Computed values

| Compound | Symmetry | Case | measured | Theory | Result |
|---|---|---|---|---|---|
| 2H-CdI2 | P-3m1, No. 164 | ultrathin sheet, number of layers: 2 | CdI2 (P-3m1): band gap = 3.48 eV (an indirect gap, at 77 K, by optical absorption, on a single crystal) | PBE+D3(BJ) | calculated band gap 2.35 eV |
| 2H-WTe2 | P63/mmc | sheet, 4 layers | - | HSE06@PBE | electron affinity 3.38 eV |
| CuTaO3 | R-3c | (11-20) surface, 7.8 Å film | bulk CuTaO3 (R-3c): band gap = 2.23 eV (powder, diffuse reflectance) | PBEsol | calculated band gap 1.36 eV |
| Sc2Ge2Te5 | P-3m1, No. 164 | neutral Ge antisite on the Sc site, 36 atoms/cell | - | rev-vdW-DF2 | mean outward shift of the defect site's first shell of neighbours 0.029 Å; largest shift of a host atom 0.280 Å |